Computed values

Q: What does GGA-PBEsol give for Cl6NaRbTe (space group P312, no. 149) (remark: without LO-TO splitting)?
A: The highest-frequency Γ mode without LO–TO splitting is 277 1/cm.

Task: estimate the r²SCAN result for Au9LiPd2 (space group P-3m1, no. 164) (remark: without LO-TO splitting).
Answer: highest-frequency Γ mode without LO–TO splitting 273 1/cm

Task: estimate the GGA-PBEsol result for Al4IrPd3 (space group P4/mmm, no. 123) (remark: without LO-TO splitting).
Answer: highest-frequency Γ mode without LO–TO splitting 384 1/cm

Task: estimate the r²SCAN result for Li2ZnSiSe4 (space group I-4) (on the lattice of Li2CdSiSe4) (remark: without LO-TO splitting).
Answer: highest-frequency Γ mode without LO–TO splitting 399 1/cm

Q: What does GGA-PBEsol give for CuOSc2 (space group R3m, no. 160) ((0001) in-plane biaxial strain of -1.5%) (remark: without LO-TO splitting)?
A: The highest-frequency Γ mode without LO–TO splitting is 398 1/cm.

Task: estimate the Hartree-Fock+SOC result for GeMgSb2 (space group I-42d, no. 122) (external pressure of 1.5 GPa) (remark: without LO-TO splitting).
Answer: highest-frequency Γ mode without LO–TO splitting 275 1/cm

Q: What does HISS give for Ca6HfO8 (space group Fm-3m, no. 225) (remark: without LO-TO splitting)?
A: The highest-frequency Γ mode without LO–TO splitting is 646 1/cm.

Q: What does Stillinger-Weber (force field) give for Hg3SSe2 (space group I-4m2, no. 119) (remark: without LO-TO splitting)?
A: The highest-frequency Γ mode without LO–TO splitting is 337 1/cm.

Q: What does r²SCAN give for Ba2O6ScTa (space group I4/mmm, no. 139) (using the Ba2YTaO6 cell parameters) (remark: without LO-TO splitting)?
A: The highest-frequency Γ mode without LO–TO splitting is 733 1/cm.

Task: estimate the PET-OMat-S (machine-learned potential) result for Hg4CdSe2Te3 (space group Imm2) (remark: without LO-TO splitting).
Answer: highest-frequency Γ mode without LO–TO splitting 155 1/cm

Task: estimate the DFT-LDA result for CdHfO3 (cadmium hafnate) (space group R-3, no. 148) (remark: without LO-TO splitting).
Answer: highest-frequency Γ mode without LO–TO splitting 668 1/cm

Q: What does GGA-PBEsol give for BeCdSSe (space group Pmm2, no. 25) (remark: without LO-TO splitting)?
A: The highest-frequency Γ mode without LO–TO splitting is 512 1/cm.

Task: estimate the GGA-PBEsol result for Cu2S3Si (space group Imm2, no. 44) (remark: without LO-TO splitting).
Answer: highest-frequency Γ mode without LO–TO splitting 545 1/cm

Q: What does r²SCAN give for Cu2Ga3Sc (space group P6/mmm, no. 191) (remark: without LO-TO splitting)?
A: The highest-frequency Γ mode without LO–TO splitting is 312 1/cm.

Task: estimate the GGA-PBEsol result for BiCuOSe (space group P4/nmm, no. 129) (external pressure of 3 GPa) (remark: without LO-TO splitting).
Answer: highest-frequency Γ mode without LO–TO splitting 430 1/cm

Q: What does r²SCAN give for Ca3Cd2As4 (space group C2/m) (remark: without LO-TO splitting)?
A: The highest-frequency Γ mode without LO–TO splitting is 225 1/cm.

Q: What does r²SCAN+rVV10 give for CrCu2S4 (space group I-42m, no. 121) (external pressure of 4 GPa) (remark: without LO-TO splitting)?
A: The highest-frequency Γ mode without LO–TO splitting is 489 1/cm.

Q: What does DFT-LDA give for L12 MnNi3 (remark: without LO-TO splitting)?
A: The highest-frequency Γ mode without LO–TO splitting is 309 1/cm.

Q: What does GGA-PBEsol give for AsGeHf (space group P4/nmm, no. 129) (remark: without LO-TO splitting)?
A: The highest-frequency Γ mode without LO–TO splitting is 231 1/cm.

Task: estimate the GGA-PBEsol result for C3NbTaTi2 (space group R3m, no. 160) (remark: without LO-TO splitting).
Answer: highest-frequency Γ mode without LO–TO splitting 697 1/cm

Q: What does PET-MAD-S 1.6 (machine-learned potential) give for Hf3InTi2 (space group Cmmm, no. 65) (remark: without LO-TO splitting)?
A: The highest-frequency Γ mode without LO–TO splitting is 214 1/cm.

Task: estimate the PET-OMat-S (machine-learned potential) result for Ag3In2Ni (space group P-3m1, no. 164) (remark: without LO-TO splitting).
Answer: highest-frequency Γ mode without LO–TO splitting 151 1/cm

Q: What does HSEsol give for Ti4Zn (space group I4/mmm, no. 139) (remark: doubtful: it relaxed to a cell whose proportions differ from the given one's by over 8%; without LO-TO splitting)?
A: The highest-frequency Γ mode without LO–TO splitting is 282 1/cm.

Q: What does MACE-MPA-0 (machine-learned potential) give for LuNSc2 (space group R-3m, no. 166) (remark: without LO-TO splitting)?
A: The highest-frequency Γ mode without LO–TO splitting is 416 1/cm.

Task: estimate the MACE-MPA-0 (machine-learned potential) result for Co2GeMn (space group Fm-3m, no. 225) (uniaxial strain ε = +1.6% along [111]) (remark: without LO-TO splitting).
Answer: highest-frequency Γ mode without LO–TO splitting 232 1/cm

Q: What does GGA-PBEsol give for Al3CuIr (space group I4mm, no. 107) (remark: without LO-TO splitting)?
A: The highest-frequency Γ mode without LO–TO splitting is 367 1/cm.

Q: What does GGA-PBEsol give for NiAs-type scandium monotelluride (remark: without LO-TO splitting)?
A: The highest-frequency Γ mode without LO–TO splitting is 228 1/cm.

Q: What does GGA-PBEsol give for InO2SZr4 (space group P-6m2, no. 187) (remark: without LO-TO splitting)?
A: The highest-frequency Γ mode without LO–TO splitting is 420 1/cm.

Q: What does r²SCAN give for Al3GaSc2 (space group R-3m, no. 166) (remark: without LO-TO splitting)?
A: The highest-frequency Γ mode without LO–TO splitting is 458 1/cm.

Task: estimate the PET-OMat-S (machine-learned potential) result for CdZn3Se2Te2 (space group Pm) (remark: without LO-TO splitting).
Answer: highest-frequency Γ mode without LO–TO splitting 197 1/cm

Q: What does GGA-PBEsol give for BaO6Sr2Zn3 (space group C2, no. 5) (external pressure of 6 GPa) (remark: without LO-TO splitting)?
A: The highest-frequency Γ mode without LO–TO splitting is 681 1/cm.

Q: What does GGA-PBEsol give for monteponite (cadmium(II) oxide) ((001) in-plane biaxial strain of -1.2%) (remark: without LO-TO splitting)?
A: The highest-frequency Γ mode without LO–TO splitting is 291 1/cm.
In experiments on unstrained CdO (rocksalt, Fm-3m), the highest zone-centre phonon is 262 cm⁻¹ (infrared measurements).